{"compound": "Ta₂NbAsP₂", "space_group": "No. 38", "system": "(010) face, 19.9 Å slab", "method": "GGA-PBEsol", "calculated energy band gap [eV]": 0.00}
{"compound": "CaPtAuAl₂", "space_group": "No. 129", "system": "(100) face, 6.4 Å slab", "method": "HSE", "calculated energy band gap [eV]": 0.00}
{"compound": "Zn3Cd3SnGe5As12", "space_group": "P1", "method": "HSE", "calculated energy band gap [eV]": 0.65}
{"compound": "Zr3C2N", "system": "(10-10) film, about 8 Å thick ({211} on the underlying cubic axes), with O for the outermost C", "method": "r²SCAN", "calculated energy band gap [eV]": 0.00}
{"compound": "C2N2H5Cl", "space_group": "Cmc21", "system": "sheet, 2 layers", "method": "vdW-DF-cx", "calculated energy band gap [eV]": 4.11}
{"compound": "Rh₂NiAl₄", "space_group": "No. 166", "system": "(0001) face, 13.3 Å slab", "method": "HSE", "calculated energy band gap [eV]": 0.00}
{"compound": "CaTiIr₂Ge", "space_group": "No. 119", "system": "(100) face, 8.1 Å slab", "method": "HSE12s", "calculated energy band gap [eV]": 0.00}
{"compound": "Y₂ScCu₃", "space_group": "No. 123", "method": "HSE", "calculated energy band gap [eV]": 0.00}
{"compound": "Ta3W2Mo", "space_group": "P4/mmm", "method": "r²SCAN", "calculated energy band gap [eV]": 0.00}
{"compound": "In₂SnGeO₇", "space_group": "No. 8", "method": "GGA-PBEsol", "calculated energy band gap [eV]": 1.63}
{"compound": "ScAgP₂Se₆", "space_group": "No. 163", "system": "sheet, 1L", "method": "HISS", "calculated energy band gap [eV]": 3.07}
{"compound": "Sr₆GeN₂", "space_group": "No. 12", "system": "(010) face, 7.9 Å slab", "method": "r²SCAN", "calculated energy band gap [eV]": 0.00}
{"compound": "NiPt", "system": "(001) film, about 8 Å thick, with Ru for the outermost Ni", "method": "LDA", "calculated energy band gap [eV]": 0.00}
{"compound": "Mg6Sn2O", "space_group": "P-3m1", "method": "sX-LDA", "calculated energy band gap [eV]": 0.00}
{"compound": "Be2Cu4SnGeS8", "space_group": "C2", "method": "GGA-PBEsol", "remark": "doubtful: it relaxed to a cell whose proportions differ from the given one's by over 8%", "calculated energy band gap [eV]": 0.76}
{"compound": "YSc₅S₆", "space_group": "No. 12", "system": "(010) face, 11.0 Å slab", "method": "r2SCAN+SOC", "calculated energy band gap [eV]": 0.00}
{"compound": "Cr2NiB2", "space_group": "Immm", "system": "(100) surface, 10.6 Å film", "method": "GGA-PBEsol", "calculated energy band gap [eV]": 0.00}
{"compound": "CuInSn", "space_group": "P4/nmm", "system": "(100) surface, 11.2 Å film", "method": "LDA", "calculated energy band gap [eV]": 0.00}
{"compound": "CaHgSn", "space_group": "No. 186", "system": "(10-10) face, 16.6 Å slab", "method": "HSE", "calculated energy band gap [eV]": 0.00}
{"compound": "Cu₇Al₃", "space_group": "No. 12", "system": "(100) face, 19.2 Å slab", "method": "HSE", "calculated energy band gap [eV]": 0.00}
{"compound": "KRbAl₂As₂O", "space_group": "No. 2", "method": "HSE", "calculated energy band gap [eV]": 2.65}
{"compound": "Al2Ge2O7", "space_group": "P21/c", "method": "HSEsol", "calculated energy band gap [eV]": 5.31}
{"compound": "CuGeO3", "space_group": "C2/m", "system": "sheet, 1 layer", "method": "r²SCAN", "remark": "not the ground state", "calculated energy band gap [eV]": 1.25, "experimental value": "bulk CuGeO3 (orthorhombic chain germanate, Pmma): band gap 3.5 eV (optical absorption)"}
{"compound": "BaAgZn₂", "space_group": "No. 160", "system": "(11-20) face, 6.7 Å slab", "method": "r2SCAN+SOC", "calculated energy band gap [eV]": 0.00}
{"compound": "MnFeAl₄", "space_group": "No. 123", "system": "(101) face, 5.6 Å slab", "method": "HSE", "calculated energy band gap [eV]": 0.00}
{"compound": "AuSnInSe3", "space_group": "Cmcm", "method": "LDA", "calculated energy band gap [eV]": 0.44}
{"compound": "RuAl2", "space_group": "Fddd", "method": "HSE", "calculated energy band gap [eV]": 0.59, "experimental value": "band gap 0.3 eV (polycrystal, 95% dense, Arrhenius fit of resistivity above 500 K)"}
{"compound": "Zr₃S₅Te", "space_group": "No. 157", "method": "HISS", "calculated energy band gap [eV]": 1.73}
{"compound": "Co3Pt4Ni", "space_group": "I4/mmm", "system": "(100) surface, 7.5 Å film", "method": "HSE", "calculated energy band gap [eV]": 0.00}
{"compound": "HgSnBi₂", "space_group": "No. 166", "method": "OFR2", "calculated energy band gap [eV]": 0.00}
{"compound": "Cu₃ScAl₂SiSe₈", "space_group": "No. 81", "method": "HSE", "calculated energy band gap [eV]": 2.71}
{"compound": "PdAgSn₂", "system": "(11-20) film, thickness ≈ 10 Å, Ga substituted for the outermost Sn", "method": "BEEF-vdW", "calculated energy band gap [eV]": 0.00}